First-principles data

| compound | symmetry | system | lab value | theory | remark | result |
|---|---|---|---|---|---|---|
| ZnSn3O4 | P4mm | - | - | rev-vdW-DF2 | doubtful: the cell is unstable against strain in DFT | elastic stiffness constant C11 94.32 GPa; elastic stiffness constant C12 84.28 GPa; elastic stiffness constant C13 12.10 GPa; elastic stiffness constant C33 21.93 GPa; elastic stiffness constant C44 -9.21 GPa |
| tetragonal MoTaO4 | P-421m, #113 | - | - | HSE06 | - | calculated energy band gap 0.00 eV |
| Ge3Si | P-6m2 | -2% uniaxial strain along [0001] | - | GFN1-xTB (tight binding) | - | calculated energy band gap 0.00 eV |
| orthorhombic ordered Sn0.5Ge0.25Si0.25 | Pmm2, #25 | -0.75% uniaxial strain along [100] | - | SevenNet-0 (machine-learned potential) | doubtful: it relaxed to a cell whose proportions differ from the given one's by over 8% | atomic volume 28.2 A^3/atom |
| wurtzite AlAs | P63mc | - | AlAs (F-43m): volume 22.67 Å³/atom (diffraction) | PET-MAD-S 1.6 (machine-learned potential) | - | atomic volume 23.0 A^3/atom |
| KLiO8I2 | R-3m | - | - | PBEsol | - | a-axis length 5.811 Å; unit-cell edge length c 19.67 Å; density 3.706 g cm⁻³; average nearest-neighbor distance 1.904 Å; smallest first-neighbour distance of lithium 2.353 Å; largest Li–ligand distance in the first coordination shell 2.353 Å |
| hexagonal ordered MoS1.5Te0.5 | P-6m2, #187 | P3m1 order with 12% unlike pairs | - | WC | doubtful: it includes the strain energy of another functional's geometry | relative energy vs. the P3m1 ordering with 14% heteroatomic pairs 8.185 meV/atom |
| tetragonal RuZrSr2O6 | I4/m, #87 | -3% biaxial strain in the (001) plane | - | r²SCAN | doubtful: the average over energy may be far from the value at the Fermi level itself, and can even change the other way | DOS near EF (about ±0.2 eV) 0.276 states/eV per atom |
| orthorhombic NiCoGe2 | Pmc21, #26 | +2% biaxial strain in the (100) plane, other dimensions held | - | PBE | - | DOS near EF (about ±0.2 eV) 0.411 states/eV per atom; total energy per atom referenced to zero strain 10.37 meV/atom; avg. in-plane stress (+ = tension) 5.745 GPa |
| M-TaYO4 | - | - | - | RPBE | doubtful: it includes the strain energy of another functional's geometry | energy relative to the P-4m2 phase -234.1 meV/atom |
| rhombohedral BiFe2LaO6 | R32, #155 | - | - | CHGNet 0.3.0 (machine-learned potential) | without LO-TO splitting | ω_max(Γ) 558 cm^-1 |
| WSSe | P-6m2 | P-6m2 order with 7% unlike pairs | - | LDA | doubtful: it includes the strain energy of another functional's geometry | relative energy vs. the P-6m2 ordering with 0% heteroatomic pairs -1.470 meV/atom |
| orthorhombic TaLaSr2O6 | Pmm2, #25 | - | - | PBE | - | electron effective mass m* 0.53 m_e |
| Ag2Pb3 | P-3m1 | - | - | r²SCAN | - | DOS near EF (about ±0.2 eV) 0.437 states/eV per atom |
| tetragonal WO3 | P-421m, #113 | - | WO3 (P21/c): smallest direct gap 3.5 eV (direct optical gap, photoelectrochemical) | HSE06@PBE | - | calculated Eg^dir 2.773 eV |
| rhombohedral CrNbCSi | R3m, #160 | at 6 GPa | - | LDA | - | calculated energy band gap 0.00 eV |
| rock-salt InN | Fm-3m, #225 | started as rocksalt | InN (P63mc): volume 15.39 Å³/atom (diffraction) | PBE | - | atomic volume 13.0 A^3/atom |
| rhombohedral ordered Mg0.5Cd0.5Se | R3m, #160 | +1% biaxial strain in the (10-10) plane | - | PBE | - | frequency of the lowest Γ-point optical mode (negative values denote imaginary frequencies) 45.03 cm^-1 |
| monoclinic SnSi2GeO8 | C2, #5 | +3.6% uniaxial strain along [010] | - | r²SCAN | - | total energy per atom referenced to zero strain 1.908 meV/atom; stress along the uniaxial loading direction (positive for tension) 1.160 GPa |
| monoclinic ordered PdSe0.5S1.5 | Pc, #7 | +1.6% biaxial strain in the (001) plane, other dimensions held | - | TPSS | - | DOS near EF (about ±0.4 eV) 0.162 states/eV per atom |
| cubic TaAlMg2O6 | Fm-3m, #225 | - | - | AM05 | - | calculated energy band gap 1.69 eV |
| antifluorite K2Se | Fm-3m, #225 | - | - | WC | without LO-TO splitting | ω_max(Γ) 120 cm^-1 |
| monoclinic TaInS2Se2 | Pm, #6 | +1% biaxial strain in the (100) plane, other dimensions held | - | PBE0 | - | calculated energy band gap 1.40 eV |
| trigonal AlGaNP | P3m1, #156 | - | - | LDA | - | frequency of the lowest Γ-point optical mode (negative values denote imaginary frequencies) 63.74 cm^-1 |